First-principles data

DFT (PBEsol) run on Au2GeSiS4 (Fmm2, #42) finished: formation energy = -0.20 eV atom⁻¹
MACE-MPA-0 (machine-learned potential) run on YRh2GeAs (I4mm, #107) finished: K0 = 124 GPa
optB88-vdW run on RbY2InS4 (P-6m2), -1% biaxial strain in the (11-20) plane finished: volume per atom = 26.0 Å3/atom
rVV10 run on ZnPb2I6 (C2/m, #12) finished: mh* (harmonic average over directions) = 1.204 m_e, modulus of rigidity (Hill average) = 5.36 GPa, isotropic Young's modulus in the Voigt–Reuss–Hill (VRH) scheme = 14.43 GPa, Hill-averaged Poisson ratio = 0.347
hybrid DFT (HSE06) run on HfTiO4 (I41md, #109), [001] axis strained uniaxially by +3.6% finished: calculated minimum direct band gap = 4.086 eV, strain energy Es = 17.60 meV atom⁻¹, σ_uniaxial (tensile > 0) = 13.35 GPa
BEEF-vdW run on FrPtH (Cmcm, #63) finished: lowest optical-branch frequency at the BZ center (negative for an imaginary mode) = 21.80 1/cm
PET-OMAD-S (machine-learned potential) run on CuAu-ordered CuAlS2 (remark: without LO-TO splitting) finished: highest Γ-point phonon frequency = 449 1/cm; vs experiment: CuAlS2 (I-42d): highest zone-centre phonon = 446 cm⁻¹ (single crystal, 300 K, Raman scattering)
hybrid DFT (HSE06) run on Mn2Fe4Al3In3 (I4/mmm, #139) (remark: doubtful: it relaxed to a cell whose proportions differ from the given one's by over 8%) finished: magnetic moment per atom = 1.61 μB per atom
BLYP run on ScGe (Cmcm, #63), under +3% shear between [001] and [100] finished: calculated energy gap = 0.00 eV
DFT (PBEsol) run on Zn5STe4 (R3m, #160) (remark: without LO-TO splitting) finished: highest Γ-point phonon frequency = 304 1/cm
hybrid DFT (HSE06) run on Ru3AlNi2 (P3m1, #156) finished: calculated energy gap = 0.00 eV
r2SCAN+rVV10 run on CsNaMoCl6 (P312, #149) finished: largest atomic spin magnetic moment = 1.521 μB
hybrid DFT (HSE06) run on La2Zn2PSbO2 (P4mm), -1.5% uniaxial strain along [100] finished: calculated minimum direct band gap = 0.779 eV
DFT (PBEsol) run on Tl2SnPbSe3 (Cm, #8) finished: volume per atom = 28.9 Å3/atom
r2SCAN+D3(BJ) run on In5P2As3 (I-4m2, #119) finished: me* = 0.04 m_e
MACE-MPA-0 (machine-learned potential) run on Ta2V3C2N3 (P-6m2, #187) finished: lowest optical-branch frequency at the BZ center (negative for an imaginary mode) = 53.78 1/cm